First-principles data

NaBaZrBiO$_6$ (space group P4/nmm) (-1% uniaxial strain along [110]) was studied in r2SCAN, where its lattice constant a equals 5.863 Å, its lattice constant c equals 8.382 Å, its density equals 6.415 g/cm³, its mean distance to the nearest neighbour equals 2.234 Å, its shortest distance from O to its first shell of neighbours equals 2.012 Å and its longest distance from O to its first shell of neighbours equals 2.179 Å.
Within r2SCAN, cubic CoGe (at 2 GPa) is found to have a lattice constant a of 4.562 Å, a density of 9.204 g/cm³, a mean distance to the nearest neighbour of 2.353 Å, a shortest distance from Co to its first shell of neighbours of 2.353 Å, a longest distance from Co to its first shell of neighbours of 2.799 Å and a change in volume of -1.091 %. In experiments on CoGe (FeSi type (B20), P213) at ambient pressure, a = 4.637 Å. In experiments on CoGe (Ni3Sn4 type, C2/m) at ambient pressure, the density is 8.24 g/cm³ (pycnometric).
Within PBEsol, MnP-type NiSi (at 8 GPa) is found to have a lattice constant a of 5.051 Å, a lattice constant b of 3.312 Å, a lattice constant c of 5.426 Å, a density of 6.349 g/cm³, a mean distance to the nearest neighbour of 2.244 Å and a shortest distance from Ni to its first shell of neighbours of 2.244 Å. As measured, NiSi (Pnma) has a = 5.182, b = 3.334, c = 5.619 Å (powder X-ray diffraction, on the paper's own axes). As measured, NiSi (orthorhombic, Pnma) at ambient pressure has a density of 5.97 g/cm³ (calculated from X-ray lattice constants).
MgEu$_4$Tl (space group Fmmm) was studied in PBE+U, where its lattice constant a equals 5.582 Å, its lattice constant b equals 12.34 Å and its lattice constant c equals 26.54 Å.
Within PBE, La$_2$WS$_6$ (space group R-3) is found to have a lattice constant a of 6.856 Å, a lattice constant c of 14.86 Å, a density of 5.385 g/cm³, a mean distance to the nearest neighbour of 2.493 Å, a shortest distance from La to its first shell of neighbours of 2.854 Å and a longest distance from La to its first shell of neighbours of 3.276 Å.
Within r2SCAN, Zn$_3$Sb$_2$ (space group Pn-3m) (at 4.5 GPa) is found to have a lattice constant a of 6.132 Å, a density of 6.333 g/cm³, a mean distance to the nearest neighbour of 2.655 Å, a shortest distance from Sb to its first shell of neighbours of 2.655 Å, a longest distance from Sb to its first shell of neighbours of 2.655 Å and a change in volume of -6.915 %. Measurements on Zn3Sb2 (orthorhombic) at ambient pressure find a density of 6.33 g/cm³.
Within PBE, LiFePb$_4$ (space group I4/mcm) is found to have a lattice constant a of 6.883 Å and a lattice constant c of 12.49 Å.
Within PBE, Ho2Co3Zn12Si2 (space group R-3m) is found to have a lattice constant a of 8.730 Å and a lattice constant c of 12.84 Å.
Within PBEsol, TaTiSi$_2$ (space group Cmmm) (-3% biaxial strain in the (001) plane) is found to have a lattice constant a of 3.432 Å, a lattice constant b of 4.358 Å, a lattice constant c of 7.732 Å, a density of 8.183 g/cm³, a mean distance to the nearest neighbour of 2.566 Å and a shortest distance from Ti to its first shell of neighbours of 2.548 Å.
Within PBE, SrAl$_2$TiO$_6$ (space group Imm2) is found to have a lattice constant a of 5.435 Å, a lattice constant b of 7.486 Å, a lattice constant c of 5.149 Å, a density of 4.525 g/cm³, a mean distance to the nearest neighbour of 1.929 Å and a shortest distance from Sr to its first shell of neighbours of 2.277 Å.
Within PBE+D3(BJ), TaMoS$_2$Te$_2$ (space group P3m1) (+0.8% biaxial strain in the (0001) plane) is found to have a lattice constant a of 3.417 Å, a lattice constant c of 12.69 Å, a density of 7.714 g/cm³, a mean distance to the nearest neighbour of 2.550 Å, a shortest distance from Mo to its first shell of neighbours of 2.436 Å and a longest distance from Mo to its first shell of neighbours of 2.724 Å.
Within PBEsol, InAl$_2$Sb$_3$ (space group P3m1) is found to have a lattice constant a of 4.443 Å, a lattice constant c of 10.88 Å, a density of 4.765 g/cm³, a mean distance to the nearest neighbour of 2.691 Å, a shortest distance from In to its first shell of neighbours of 2.770 Å and a longest distance from In to its first shell of neighbours of 2.815 Å.